Calculated properties

| compound | space group | case | measured | method | remark | result |
|---|---|---|---|---|---|---|
| Ta3Sn | Pm-3n | Sb substituting for Ta, 1 in 24 | - | optB86b-vdW | - | average DOS within approximately ±0.4 eV of the Fermi level 0.804 states/eV per atom |
| PtNiCu3 | Imm2 | - | - | EAM (force field) | - | GH 57.51 GPa; Hill-averaged Young's modulus 153.9 GPa; Poisson's ratio (Hill) 0.338; vL (polycrystal) 4.329 km/s; shear sound speed (polycrystalline) 2.139 km/s; Debye temperature ΘD from the average sound velocity 314.6 K |
| Sc5Bi | Cmmm | (100) surface, 4.5 Å film | - | SevenNet-0 (machine-learned potential) | - | surface energy 0.9 J m-2 |
| KAuCl4 | P21/c | - | - | HSE06 | - | calculated occupied-unoccupied gap 2.890 eV |
| body-centered cubic Li | - | - | volume = 21.61 Å³/atom (293 K, diffraction) | mBEEF | - | mean atomic volume 19 Å3/atom |
| ordered Ga0.4Al0.6As0.2Sb0.8 | P1 | substitutional Zn impurity at the Al site (Zn(Al)) (site 2 of 3), 1 in 12 | - | HSE06 | - | calculated widest DOS gap near the Fermi level EF 1.030 eV; calculated occupied-unoccupied gap 0.000 eV |
| Sc6FeSe2 | P-62m | - | - | PBEsol | - | lowest zone-center optical phonon frequency (negative if imaginary) 75.58 1/cm |
| Pt2PdSe6 | P-31m | - | - | PET-OMat-S (machine-learned potential) | doubtful: it includes the strain energy of another functional's geometry | formation enthalpy -0.4 eV per atom |
| Mg2Cd2Se3Te | Cm | - | - | GAM | - | calculated widest DOS gap near the Fermi level EF 1.169 eV; calculated occupied-unoccupied gap 1.169 eV |
| Mg5Rh4Pt | P4/mmm | (110) surface, 4.4 Å film | - | r²SCAN | - | average DOS within approximately ±0.2 eV of the Fermi level 1.264 states/eV per atom |
| D019 MoCo3 | - | substitutional Re impurity at the Mo site (Re(Mo)), 16.7% Re | - | LDA | - | average DOS within approximately ±0.4 eV of the Fermi level 0.992 states/eV per atom; total spin magnetic moment of the cell 0.002 Bohr magnetons; largest local magnetic moment (spin contribution) 0.000 Bohr magnetons |
| Hf2TiC2 (010) | C2/m | 9.2 Å film | - | r2SCAN+SOC | - | average DOS within approximately ±0.2 eV of the Fermi level 0.328 states/eV per atom |
| ordered Cd0.4Zn0.6S0.8Se0.2 | I-4m2 | - | - | Stillinger-Weber (force field) | - | bulk modulus B 74 GPa |
| Cr2Pt6B | Fm-3m | - | - | PBEsol | - | mean atomic volume 14 Å3/atom |
| SrMgAgZn | R3m | neutral Ag antisite on the Mg site (Ag(Mg)), 32-atom cell, from the pure elements | - | r²SCAN | - | E_form 0.1 eV |
| Cs3NbO8 | I-42m | neutral Cs vacancy (V(Cs)) (8-fold site), 24-atom cell | - | PBEsol | - | total spin magnetic moment of the cell 1 Bohr magnetons; largest local magnetic moment (spin contribution) 0.079 Bohr magnetons |
| InSiS3 | P-31m | free-standing 2D crystal, 1 layer | - | PET-MAD-S 1.6+D3(BJ) (machine-learned potential) | - | cleavage energy Ecl 0.3 J m-2 |
| Ru2Rh3CoAl6 | I4/mmm | - | - | PBEsol | doubtful | average DOS within approximately ±0.4 eV of the Fermi level 0.299 states/eV per atom |
| NbSn2 (101) | I4/mcm | 8.6 Å film | bulk NbSn2 (Fddd): band gap = 0 eV (a metal, no gap) | r²SCAN | - | calculated electronic band gap 0.0 eV |
| ScGa2N3 | Cmc21 | (110) surface, 9.7 Å film | - | r2SCAN+D3(BJ)-ATM+SOC | - | E_vac − E_CBM 2.4 eV |
| CrTe2I | C2/m | - | - | r2SCAN+D3(BJ) | - | mean atomic volume 31 Å3/atom |
| MgCe6Sn | P4/mmm | - | - | PBEsol | - | magnetic moment per atom 0.5 μ_B/atom |
| Zr3MoHf2Ta2C4N4 | C2/m | - | - | r²SCAN | - | formation enthalpy -1.3 eV per atom |
| ordered W0.75Mo0.25Se1.25Te0.75 | P1 | neutral Se antisite on the Te site (Se(Te)) (next to 3 W), 24-atom cell, from the pure elements | - | LDA | doubtful: it includes the strain energy of another functional's geometry | E_form -0.7 eV |